DFT results

formula, symmetry, system, functional, remark, volume [A^3/atom], experimental value
defect chalcopyrite HgIn2Se4, -, -, GGA-PBEsol, -, 28.3, volume = 28.00 Å³/atom (diffraction)
Hg2Mg4SSe4Te, "Cm, #8", -, HSE, -, 27.8, -
CaSeTe3Zn3, "R3m, #160", -, GGA-PBEsol, -, 29.5, -
AlCuO2, "C2/m, #12", -, optPBE-vdW, -, 10.3, AlCuO2 (R-3m): volume = 10.04 Å³/atom (diffraction)
Hg4Mg2SSe4Te, "C2/m, #12", -, r²SCAN, -, 23.3, -
Zr2C, R-3m, -, GGA-PBEsol, doubtful: two programs disagree under PBEsol, 16.8, -
BaBi2O4, C2/m, at 1.5 GPa, r2SCAN+D3(BJ)-ATM, -, 18.2, -
ordered In0.875Al0.125As, "R3m, #160", -, GGA-PBEsol, -, 27.5, -
C3Ta4Ti2, "P3m1, #156", -, LDA, -, 13.0, -
Sn2As2Te5, P-3m1, +2% biaxial strain in the (0001) plane, r2SCAN+rVV10, -, 30.2, -
CaNiSi3, "I4mm, #107", -, GGA-PBEsol, -, 15.7, -
Ge3SiTa4Ti4, "Amm2, #38", +1.2% biaxial strain in the (100) plane, GGA-PBEsol, -, 16.9, -